Simulation summary

When Co3PtSi8 (space group #65) (at 4 GPa) is calculated with PBE, the lattice constant a is 7.635 Å, the lattice constant b is 11.01 Å, the lattice constant c is 3.796 Å, the density is 6.208 g/cm³ and the mean distance to the nearest neighbour is 2.307 Å. When Sr2TiNbO6 (space group #123) is calculated with PBEsol, the volume is 12 Å³ per atom. In experiments on Sn3SSe5 (alloy, P-3m1), the optical gap is 1.41 eV (300 K, piezoreflectance). We ran LAK on Sn3SSe5 (space group #146) and found that its computed smallest direct gap is 1.305 eV. We ran PBEsol on V2AsPO8 (space group #82) and found that its density is 2.645 g/cm³, its mean distance to the nearest neighbour is 1.678 Å, its lattice constant a is 7.467 Å, its lattice constant c is 15.12 Å and its mean distance from the V site to its 4 nearest neighbours is 1.874 Å. When Ba4InNbO8 (space group #12) (at 12 GPa) is calculated with PBE (remark: doubtful), the mean electron effective mass is 2.18 electron masses. When TaNO (space group #12) (uniaxially strained by -1.6% along [100]) is calculated with PBEsol (remark: doubtful), the hole mass (harmonic mean over directions) is 1.066 m_e. We ran PBE on RbCuInN2 (space group P-4m2) and found that its density of states within about 0.2 eV of the Fermi level is 0.897 states/eV per atom. We ran revTPSS on Sc2AsN (space group #8) (at the lattice parameters of Ga2AsN) and found that its computed smallest direct gap is 0.649 eV. Measurements on SiC (F-43m) find a shear modulus of 168 GPa (β, single crystal, unrelaxed, resolved on {111}<110> slip system, from measured elastic constants), a Young's modulus of 450 GPa (polycrystal, CVD, average of commercial grades), a Poisson's ratio of 0.16 (beta, ceramic, sintered, about 93% dense) and a microindentation hardness of 2500 kgf/mm² (β, cubic). We ran PBE+D3 on 3C-SiC (space group F-43m) and found that its shear modulus (Hill average) is 188.2 GPa, its Young's modulus (Hill average) is 438.8 GPa, its energy relative to the P63mc structure is 0.27 meV/atom, its Poisson's ratio (Hill average) is 0.166 and its Vickers hardness (empirical estimate) is 28.42 GPa. We ran r²SCAN on HfTi2VO8 (space group #6) and found that its lattice constant a is 4.614 Å, its lattice constant b is 3.044 Å, its lattice constant c is 9.240 Å, its density is 5.798 g/cm³, its mean distance to the nearest neighbour is 1.917 Å and its β of the conventional cell is 90.07 °. In the lab, Cu (Fm-3m) at ambient pressure shows a volume of 11.81 Å³/atom (diffraction). When fcc Cu (at 7.5 GPa) is calculated with LDA, the volume is 11 Å³ per atom. When Sn4SiC3 (space group P3m1) is calculated with rev-vdW-DF2, the volume is 18 Å³ per atom. We ran PBEsol on Ga3ScO6 (space group #148) and found that its mean electron effective mass is 0.32 electron masses. We ran CHGNet 0.3.0 (machine-learned potential) on ordered ZnS0.75Se0.25 (space group #156) ((11-20) biaxial strain, ε = +1.5%) and found that its volume is 21 Å³ per atom. When ordered CdS0.75Se0.25 (space group #25) is calculated with PBEsol0, the computed smallest direct gap is 2.181 eV. We ran SevenNet-l3i5 (machine-learned potential) on TaNb2C3 (space group #187) and found that its formation energy is -0.4 eV per atom. When TaMoN (space group #156) (at the lattice parameters of HfMoN) is calculated with TPSS, the density of states within about 0.2 eV of the Fermi level is 0.701 states/eV per atom and the mean Fermi velocity is 4.951 10⁵ m/s. We ran PET-OMat-S+D3(BJ) (machine-learned potential) on MgB2I8 (space group P-3m1) and found that its lowest optical phonon at the zone centre (negative if imaginary) is -38.82 cm⁻¹. Measurements on Bi2O3 (β, tetragonal, P-421c) at ambient pressure find a band gap of 2.58 eV. When Bi2O3 (space group #164) (at 4.5 GPa) is calculated with PBE+D4, the computed smallest direct gap is 1.480 eV. When WO3 (space group Pm-3m) is calculated with PBE (remark: without LO-TO splitting), the highest zone-center phonon frequency is 549 cm⁻¹. We ran PBE+U on CaTlNiO4 (space group P212121) and found that its volume is 14 Å³ per atom. As measured, YP (Fm-3m) has a volume of 22.69 Å³/atom (diffraction). We ran MACE-MPA-0 (machine-learned potential) on NaCl-type YP and found that its volume is 23 Å³ per atom. In the lab, Ni1.5Mn1.5Sn (alloy, Fm-3m) shows a saturation moment per atom of 1 μB (3 K, SQUID M(H) extrapolated from 7 T to zero field). When Mn3Ni3Sn2 (space group #38) is calculated with vdW-DF-C09, the net magnetic moment is 0.9 μB per atom. When Al2NP (space group P3m1) (+2.25% shear strain between [0001] and [1-100]) is calculated with LDA (remark: without LO-TO splitting), the highest zone-center phonon frequency is 655 cm⁻¹. When B20 NiSi (space group #198) is calculated with PBE, the density of states within about 0.2 eV of the Fermi level is 0.331 states/eV per atom. When ordered Ta0.5Nb0.5AsP (space group #8) (uniaxially strained by +3% along [001]) is calculated with SevenNet-0 (machine-learned potential), the energy relative to the unstrained cell is 4.834 meV/atom and the uniaxial stress, positive in tension is 3.181 GPa. We ran PET-OMat-S (machine-learned potential) on In2Al4PAs5 (space group #156) and found that its shear modulus (Hill average) is 15.80 GPa, its Young's modulus (Hill average) is 44.13 GPa, its elastic constant C11 is 98.29 GPa, its elastic constant C12 is 55.03 GPa, its elastic constant C13 is 55.91 GPa and its elastic constant C33 is 112.4 GPa. We ran HSE06 on a nanosheet of MoTe2 (in-plane strain: +1.5%, biaxial) and found that its ionization potential is 5.3 eV. We ran LDA on SnSe (space group #194) and found that its density of states within about 0.2 eV of the Fermi level is 0.184 states/eV per atom and its mean Fermi velocity is 6.229 10⁵ m/s. When Bi (R-3m) is measured, the volume is 35.39 Å³/atom (diffraction). When simple cubic Bi is calculated with r²SCAN, the volume is 34 Å³ per atom. In the lab, Sn (I41/amd) shows a volume of 27.05 Å³/atom (diffraction). We ran PBE on hexagonal diamond Sn (space group #194) and found that its volume is 37 Å³ per atom. When AgScPBr (space group R3m) (on the lattice of KScPBr) is calculated with PBEsol, the computed band gap is 1.4 eV.